Calculated properties

In in I4/mmm (no spin) was studied in r2SCAN meta-GGA, where its volume equals 26 Å^3/atom. Measurements on In (I4/mmm) find a volume of 26.02 Å³/atom (diffraction).
trigonal HfZrN (hafnium zirconium nitride) in P3m1 was studied in r2SCAN meta-GGA, where its volume equals 16 Å^3/atom.